DFT results

gallium monophosphide (GaP) in No. 186, fixed GaAs cell / PBEsol+D3(BJ) / calculated direct band gap 1.009 eV [experiment: GaP (wurtzite, P63mc): band gap 2.13 eV (nanostructure, 4 K)]
AsNa<sub>3</sub>Se<sub>3</sub> in No. 198, -2.4% biaxial strain parallel to (001) / HSE03 / calculated direct band gap 2.640 eV
GeSi4C5 in P3m1 / PBE / calculated direct band gap 2.877 eV
GeBi4Te7 in P-3m1, at 2 GPa / rVV10 / calculated direct band gap 0.345 eV [experiment: GeBi4Te7 (P-3m1) at ambient pressure: band gap 0.22 eV (0 K, intrinsic conductivity against temperature)]
Ba<sub>2</sub>LiNaSb<sub>2</sub> in No. 189, fixed NaLiBa<sub>2</sub>Bi<sub>2</sub> cell / HSE06@PBE / calculated direct band gap 1.452 eV
Al<sub>3</sub>GaIn<sub>2</sub>P<sub>6</sub> in No. 115 / HSE06@PBE / calculated direct band gap 2.338 eV
Cd<sub>5</sub>S<sub>2</sub>Se<sub>4</sub>Sn in No. 156, fixed Cd<sub>5</sub>ZnS<sub>2</sub>Se<sub>4</sub> cell / PBE / calculated direct band gap 1.078 eV
strontium monoselenide (SrSe) in No. 225 / HSE06@PBE / calculated direct band gap 3.655 eV [experiment: smallest direct gap 4.47 eV (NaCl type, single crystal, 2 K, direct gap at X point)]
MoS<sub>2</sub>Se<sub>6</sub>W<sub>3</sub>, sheet, in-plane ε<sub>xx</sub> = ε<sub>yy</sub> = -1% / GFN1-xTB (tight binding) / calculated direct band gap 1.931 eV
ilmenite-type zinc metagermanate, +2% [1-100] uniaxial strain, lateral dimensions fixed / PBE / calculated direct band gap 2.037 eV
Pt<sub>2</sub>S<sub>6</sub>Sn in No. 162, -2% biaxial strain parallel to (0001) / HSE06@PBE / calculated direct band gap 1.915 eV
SiGe5N8 in Pm / LAK / calculated direct band gap 3.166 eV